First-principles data

According to r2SCAN+rVV10, YZrGe2 (Cmcm) has a shear modulus of 68 GPa and an elastic modulus of 166 GPa.
According to an estimate of the branch point (r2SCAN+U+rVV10), NiMo2O7 (P-1) (remark: by a rule for s and p bands) has a charge neutrality level above the VBM of 1.12 eV.
At the r2SCAN+U level, Sr16BeCr7W8O48 (C2) shows a crystal density of 6.91 g cm⁻³ and a ΔE vs. competing phases of 29 meV/atom.
At the r²SCAN level, monoclinic Cu3PSe2S2 (Pc) shows a magnetic moment per atom of 0.0 μB/atom.
At the HSE level, triclinic Al7BeMgLi3Sb4Te8 (P1) shows a calculated energy gap including spin-orbit interaction of 1.88 eV.
According to r2SCAN+rVV10, monoclinic InCu3Cs2Te4 (C2/c) has a magnetic moment per atom of 0.0 μB/atom.
According to r²SCAN, orthorhombic Os3Sn4O14 (Pnnm) has a largest atom-resolved magnetic moment of 0.73 μB and a saturation magnetization of 0.00 T.
At the r²SCAN level, cubic Cd3Ni2Si (Fd-3m) shows a shear modulus of 57 GPa and an elastic modulus of 148 GPa.
According to r²SCAN, a dilute Rh solute in Ru7RhB16 (Imm2) has a dopant heat of solution ΔH_sol of -0.21 eV, a dopant solution enthalpy ΔH_sol at the solid solubility limit of 0.66 eV, a volume change per dopant atom of 0.6 Å³ and a binding energy of the impurity-vacancy pair of 0.46 eV.
According to r²SCAN, a monoclinic Ir2B(102) slab (P21/m) has an E_surf of 2.5 J/m^2.
According to r2SCAN+rVV10, a rhombohedral SnCaTe2(10-11) slab (R-3m) has an E_surf of 0.5 J/m^2.
At the r²SCAN level, tetragonal Ti2Ra3O7 (I4/mmm) (spin polarisation off) shows a ΔEf of -3.2 eV atom⁻¹.
According to r²SCAN, a monoclinic Ta2Hf2Y3LaN10(010) slab (Pm) has a valence band maximum below the vacuum level of 3.6 eV.
According to r2SCAN+rVV10, tetragonal Pa3CeC4 (P4/mmm) has a V/N of 17 Å^3/atom.
According to r2SCAN+D4, monoclinic titanium tritelluride (P21/m) has a magnetic moment per atom of 0.0 μB/atom.
According to r2SCAN+rVV10, tetragonal SbB4Br4 (P4/nnc) has a magnetic moment per atom of 0.0 μB/atom.
According to r²SCAN, monoclinic ZrAgKSeS2 (P21/m) (elements: metals) (remark: another defect is cheaper) has a formation energy of the most stable exchange antisite pair of 1.54 eV.
At the r²SCAN level, orthorhombic TcVSi4 (Cmmm) shows a magnetic moment per atom of 0.0 μB/atom.
At the r²SCAN level, monoclinic K2N2O5 (P21/m) shows a ΔEf of -1.0 eV atom⁻¹.
At the r²SCAN level, Pd3Au7 (P3) shows a crystal density of 16.84 g cm⁻³, a ΔE vs. competing phases of 27 meV/atom, an atomization energy per atom of 3.70 eV atom⁻¹ and a density of states at the Fermi level of 0.26 per eV per atom.
According to HSE, WMoS4 (Pmma) has a calculated smallest valence-to-conduction band separation at the same k-point of 2.05 eV and a calculated energy gap including spin-orbit interaction of 1.44 eV. Experiment gives Mo0.5W0.5S2 (alloy, 2H, P63/mmc) a smallest direct gap of 1.94 eV (80 K, reflectance spectroscopy). Experiment gives WMoS4 (alloy, P63/mmc) a band gap of 1.4 eV (photoluminescence at ambient conditions).
At the r²SCAN level, tetragonal Fe2NdSi2 (I4/mmm) (remark: 4f moments left out) shows a magnetic moment per atom of 1.0 μB/atom.
According to r²SCAN, tetragonal PbW13As2 (P4/mmm) has a magnetic moment per atom of 0.0 μB/atom.
At the r²SCAN level, orthorhombic Hf2Pb3O10 (Pca21) shows a crystal density of 9.64 g cm⁻³, a ΔE vs. competing phases of 18 meV/atom and an atomization energy per atom of 5.39 eV atom⁻¹.